Relaxed structures from a DFT study of α-Ga2O3 (R-3c) with Sb on 1.56% of the Ga sites (6.5×10²⁰ cm⁻³); periodic array of neutral dopants, at the undoped r2SCAN lattice

They can include metastable forms, forms that only their symmetry keeps from distorting, and reference structures, such as a clean host or a free molecule. Many lattices were held, and may come from another functional.

A doped cell (63 Ga, 96 O and 1 Sb atoms), relaxed in r2SCAN on the undoped crystal's lattice:
160
Lattice="9.971 5.7568 4.4812 -9.971 5.7568 4.4812 0 -11.5135 4.4812" pbc="T T T"
O 0.752 -1.566 1.12
O 0.984 1.434 1.124
Ga -0.002 0.002 1.943
Ga 0.002 -2.878 2.533
Ga -2.482 1.449 2.52
Ga 2.495 1.438 2.538
O -3.465 0.021 3.318
O -0.745 1.314 3.345
O 1.727 -5.61 3.369
O -0.97 -4.328 3.357
O -3.258 -3.001 3.405
O 1.737 -3.006 3.36
O -0.745 -1.308 3.36
O 4.228 -1.305 3.362
O 1.521 -0.004 3.363
O -5.738 1.323 3.357
O 4.229 1.312 3.364
O -3.237 3.005 3.367
O 1.747 3.009 3.36
O 6.72 3.006 3.364
O -5.976 4.301 3.369
O 4.007 4.316 3.364
Ga 0.006 -5.777 4.192
Ga -2.471 -1.394 4.178
Ga 2.499 -1.444 4.186
Ga -4.971 2.894 4.192
Ga 0.007 2.879 4.176
Ga 4.986 2.878 4.191
Ga -2.421 -4.341 4.747
Ga -5.001 0.074 4.747
Ga 0.001 -8.642 4.777
Ga 2.492 -4.312 4.781
Ga 0.041 0.012 4.772
Ga 4.984 0 4.778
Ga -7.483 4.314 4.781
Ga -2.487 4.322 4.777
Ga 2.494 4.318 4.778
Ga 7.479 4.316 4.778
O -1.734 -8.773 5.596
O 0.772 -7.076 5.601
O -1.474 -5.784 5.599
O 3.47 -5.751 5.608
O -4.072 -4.729 5.595
O 0.76 -4.446 5.603
O 5.736 -4.448 5.605
O -1.74 -2.746 5.609
O 3.253 -2.747 5.602
O 0.994 -1.445 5.602
O 5.958 -1.444 5.589
O -3.84 -1.162 5.595
O -6.723 -0.134 5.609
O -1.646 -0.085 5.622
O 3.251 -0.121 5.612
O -9.216 1.584 5.602
O -4.225 1.616 5.599
O 0.773 1.583 5.582
O 5.732 1.572 5.609
O -6.5 2.881 5.603
O -1.506 2.885 5.596
O 3.481 2.885 5.609
O 8.45 2.876 5.612
O -4.229 4.207 5.601
O 0.755 4.197 5.589
O 5.744 4.178 5.609
O -6.725 5.88 5.608
O -1.734 5.892 5.605
O 3.255 5.88 5.612
O 8.243 5.882 5.589
O 0.98 7.191 5.602
Sb -4.986 -2.878 6.237
Ga -2.487 -7.205 6.42
Ga 2.5 -7.2 6.427
Ga 0.005 -2.882 6.425
Ga 4.988 -2.878 6.424
Ga -7.478 1.446 6.425
Ga -2.487 1.449 6.42
Ga 7.466 1.432 6.42
Ga 2.493 1.453 6.42
Ga 4.997 5.75 6.42
Ga -4.985 5.765 6.427
Ga -0.001 5.754 6.424
Ga -4.965 -5.831 7.029
Ga 0.008 -5.762 7.018
Ga 4.983 -5.758 7.02
Ga 7.481 -1.454 7.001
Ga -7.553 -1.42 7.029
Ga -2.439 -1.385 7.029
Ga 2.492 -1.441 7.014
Ga -4.985 2.888 7.018
Ga -0.014 2.883 7.001
Ga 4.986 2.878 7.026
Ga -2.493 7.199 7.02
Ga 2.491 7.197 7.014
O -0.972 -7.199 7.838
O 1.741 -5.887 7.843
O 6.717 -5.896 7.841
O -0.751 -4.19 7.842
O 4.222 -4.194 7.844
O 1.514 -2.88 7.841
O 6.496 -2.89 7.826
O 4.225 -1.579 7.841
O 9.207 -1.577 7.848
O 1.723 0.126 7.838
O 6.737 0.112 7.799
O -5.967 1.445 7.842
O -0.984 1.451 7.848
O 1.714 2.745 7.799
O -3.25 2.758 7.838
O -0.766 4.455 7.826
O -3.479 5.766 7.841
O 1.505 5.766 7.841
O -0.758 7.076 7.844
O 1.735 8.764 7.841
O -0.984 10.071 7.843
O -3.233 -5.901 7.863
O -5.73 -4.236 7.866
O -8.48 -2.885 7.863
O -3.437 -2.844 7.866
O -5.789 -1.555 7.866
O -0.737 -1.569 7.851
O -3.244 0.151 7.863
O 4.016 1.443 7.886
O 4.228 4.436 7.886
Ga -7.486 -4.328 8.675
Ga -2.479 -4.319 8.675
Ga 2.485 -4.32 8.668
Ga 7.476 -4.324 8.658
Ga -4.991 0.012 8.675
Ga -0.021 0.005 8.673
Ga 5.014 -0.042 8.66
Ga -2.497 4.323 8.658
Ga 2.442 4.314 8.66
Ga 0.001 8.643 8.668
Ga 2.436 1.389 9.228
Ga -4.986 -2.878 9.268
Ga 0.005 -2.881 9.262
Ga 4.976 -2.92 9.253
Ga -2.499 1.442 9.258
Ga -0.031 5.786 9.253
O -4.001 -4.311 10.082
O 5.97 -4.339 10.064
O -6.718 -3.015 10.082
O -1.73 -3.008 10.089
O 3.237 -3.017 10.083
O 5.735 -1.41 10.103
O -4.237 -1.309 10.082
O 0.755 -1.313 10.084
O -1.529 -0.008 10.082
O 3.478 0.001 10.09
O 0.713 1.29 10.08
O -1.745 3.01 10.078
O 2.926 3.012 10.077
O 0.897 4.374 10.103
O -1.758 5.634 10.064
Ga -2.5 -1.443 10.908
Ga 2.487 -1.442 10.906
Ga -0.011 2.879 10.901
Ga -0.009 -0.004 11.499
O 1.732 -0.133 12.323
O -0.763 1.563 12.319
